{"formula": "CdBi2O6", "sg": "C2/m", "experiment": "CdBi2O6 (P321): volume 13.93 Å³/atom (diffraction)", "xc": "MACE-MPA-0 (machine-learned potential)", "cell volume per atom [Å³/atom]": 13.6}